Computed values

[PBEsol] mercury selenide [P4_2/mnm] (remark: without LO-TO splitting): highest phonon wavenumber at q = 0 (without LO–TO splitting) = 181 cm^-1 [measured: HgSe (F-43m): highest zone-centre phonon 133 cm⁻¹ (90 K, Raman scattering)]
[WC] Na2LiGaI4 [I4/mmm] (remark: without LO-TO splitting): highest phonon wavenumber at q = 0 (without LO–TO splitting) = 208 cm^-1
[PET-OMAD-S (machine-learned potential)] RhSn2 [I4/mcm] (remark: without LO-TO splitting): highest phonon wavenumber at q = 0 (without LO–TO splitting) = 220 cm^-1
[PBEsol] RuIrGeSi [P4mm] (remark: without LO-TO splitting): highest phonon wavenumber at q = 0 (without LO–TO splitting) = 395 cm^-1
[PET-OMat-S (machine-learned potential)] ScNb2Si [P4/mmm], on the lattice of ScNb2Al (remark: without LO-TO splitting): highest phonon wavenumber at q = 0 (without LO–TO splitting) = 298 cm^-1
[r2SCAN] BaSrPdAg [Amm2], biaxially strained by +2% in the (001) plane, cell otherwise fixed (remark: without LO-TO splitting): highest phonon wavenumber at q = 0 (without LO–TO splitting) = 118 cm^-1
[HSE03] TiNH [F-43m], shear strain of +4.5% between the [001] and [110] directions (remark: without LO-TO splitting): highest phonon wavenumber at q = 0 (without LO–TO splitting) = 1255 cm^-1
[r2SCAN] Zr3Ge3N8 [R-3m] (remark: without LO-TO splitting): highest phonon wavenumber at q = 0 (without LO–TO splitting) = 845 cm^-1
[PBEsol+D3(BJ)] AgCdI3 [C2/m] (remark: without LO-TO splitting): highest phonon wavenumber at q = 0 (without LO–TO splitting) = 170 cm^-1
[PBEsol] Zr2NiAl8 [P4/mmm] (remark: without LO-TO splitting): highest phonon wavenumber at q = 0 (without LO–TO splitting) = 377 cm^-1
[PET-MAD-S 1.6 (machine-learned potential)] C40 chromium disilicide [P6_222] (remark: without LO-TO splitting): highest phonon wavenumber at q = 0 (without LO–TO splitting) = 470 cm^-1 [measured: highest zone-centre phonon 456 cm⁻¹ (the highest Raman-active mode, at 295 K, by Raman spectroscopy, on a single crystal)]
[r2SCAN] Cs2CaZn2Se3S [Cm] (remark: without LO-TO splitting): highest phonon wavenumber at q = 0 (without LO–TO splitting) = 252 cm^-1
[GFN1-xTB (tight binding)] 3R-molybdenum diselenide, ε_[11-20] = -2%, uniaxial (remark: doubtful: it relaxed to a cell whose proportions differ from the given one's by over 8%; without LO-TO splitting): highest phonon wavenumber at q = 0 (without LO–TO splitting) = 293 cm^-1 [measured: MoSe2 (2H, P63/mmc): highest zone-centre phonon 353 cm⁻¹ (few layers, film, 2 layers, 300 K, confocal Raman)]
[PBEsol] Ag2NbAsO6 [P-1] (remark: without LO-TO splitting): highest phonon wavenumber at q = 0 (without LO–TO splitting) = 873 cm^-1
[MACE-MPA-0 (machine-learned potential)] TaTiSi [Cmcm] (remark: without LO-TO splitting): highest phonon wavenumber at q = 0 (without LO–TO splitting) = 459 cm^-1
[PET-OMat-S (machine-learned potential)] CdPtSn2O6 [Cmmm], at 6 GPa (remark: without LO-TO splitting): highest phonon wavenumber at q = 0 (without LO–TO splitting) = 714 cm^-1
[LDA] bismuth oxyselenide [I4/mmm], under biaxial strain of +3% in the (100) plane (remark: without LO-TO splitting): highest phonon wavenumber at q = 0 (without LO–TO splitting) = 432 cm^-1
[PBEsol] MgCdSi2As4 [I-4], ε_[110] = -1.2%, uniaxial (remark: without LO-TO splitting): highest phonon wavenumber at q = 0 (without LO–TO splitting) = 387 cm^-1
[PBEsol] Zr2Nb2CoIrSi4 [C222] (remark: without LO-TO splitting): highest phonon wavenumber at q = 0 (without LO–TO splitting) = 522 cm^-1
[rVV10] Pt3Se4TeS [Cm] (remark: without LO-TO splitting): highest phonon wavenumber at q = 0 (without LO–TO splitting) = 258 cm^-1
[PET-OMAD-S (machine-learned potential)] Nb3Mo5 [C2] (remark: without LO-TO splitting): highest phonon wavenumber at q = 0 (without LO–TO splitting) = 258 cm^-1
[r2SCAN] VPd [Pmma], uniaxial ε_[100] = +1.5%, ε⊥ = 0 (remark: without LO-TO splitting): highest phonon wavenumber at q = 0 (without LO–TO splitting) = 224 cm^-1
[PBEsol] VPdSb [F-43m], at 2.5 GPa (remark: without LO-TO splitting): highest phonon wavenumber at q = 0 (without LO–TO splitting) = 193 cm^-1
[PET-MAD-S 1.6 (machine-learned potential)] ZrNb2 [Cmcm] (remark: without LO-TO splitting): highest phonon wavenumber at q = 0 (without LO–TO splitting) = 204 cm^-1
[PBEsol] CoNi2Cu [R-3m] (remark: without LO-TO splitting): highest phonon wavenumber at q = 0 (without LO–TO splitting) = 299 cm^-1
[r2SCAN] calcium orthostannate [Pbam] (remark: without LO-TO splitting): highest phonon wavenumber at q = 0 (without LO–TO splitting) = 624 cm^-1
[PBE0] Mg6SeTe5 [R3] (remark: without LO-TO splitting): highest phonon wavenumber at q = 0 (without LO–TO splitting) = 279 cm^-1
[HSE06] gallium arsenide [P4_2/mnm], under biaxial strain of +1.2% in the (001) plane (remark: without LO-TO splitting): highest phonon wavenumber at q = 0 (without LO–TO splitting) = 278 cm^-1 [measured: unstrained GaAs (F-43m): highest zone-centre phonon 269 cm⁻¹ (far-infrared ellipsometry)]
[PET-OMAD-S+D3(BJ) (machine-learned potential)] Li2Nb2Se3S [P3m1] (remark: without LO-TO splitting): highest phonon wavenumber at q = 0 (without LO–TO splitting) = 410 cm^-1
[r2SCAN] LaZn3Al [I4mm] (remark: without LO-TO splitting): highest phonon wavenumber at q = 0 (without LO–TO splitting) = 289 cm^-1
[LDA] Ca2MgSe3 [P-3m1] (remark: without LO-TO splitting): highest phonon wavenumber at q = 0 (without LO–TO splitting) = 299 cm^-1
[PBEsol] BaCdPt2O6 [Amm2] (remark: without LO-TO splitting): highest phonon wavenumber at q = 0 (without LO–TO splitting) = 683 cm^-1